m-hafnium oxide, under +3.38% shear between [001] and [010] by r2SCAN => average nearest-neighbor distance 2.071 Å, smallest first-neighbour distance of oxygen 2.034 Å
PtFe2Pd in P4/mmm by r2SCAN => net spin moment 1.77 μ_B/atom
WMoGa in I4mm by HSE12s+SOC => average volume per atom 15.2 Å^3/atom
ScGe2SbTe5 in No. 8 by optB88-vdW (remark: without LO-TO splitting) => top zone-centre optical mode 196 cm⁻¹
cesium potassium iridium oxide Cs2KIrO6 in No. 225 by PBEsol => average volume per atom 17.8 Å^3/atom
C15 LaIr2 by optB88-vdW => lowest zone-center optical phonon frequency (negative if imaginary) 51.17 cm⁻¹
intermetallic Sc4Zn3CuSn4 in No. 44 by r2SCAN (remark: without LO-TO splitting) => top zone-centre optical mode 232 cm⁻¹
full-Heusler MnCo2Al by MACE-MPA-0 (machine-learned potential) => formation energy per atom -0.38 eV/atom; vs experiment: MnCo2Al (alloy, Pm-3m): formation enthalpy = -110.4 kJ/mol, or -0.2861 eV/atom (298 K, high-temperature direct synthesis calorimetry)
cesium beryllium antimonide Cs4BeSb2 in No. 166 by v2-sregTM => mh* (harmonic average over directions) 1.412 m_e
intermetallic Y2Ag3 in No. 139 by PET-MAD-S 1.6 (machine-learned potential) => average volume per atom 22.4 Å^3/atom
SrPtTeO6 in No. 149 by r2SCAN => average volume per atom 14.2 Å^3/atom
ZnBiAsSe in No. 160 by LAK => average volume per atom 31.1 Å^3/atom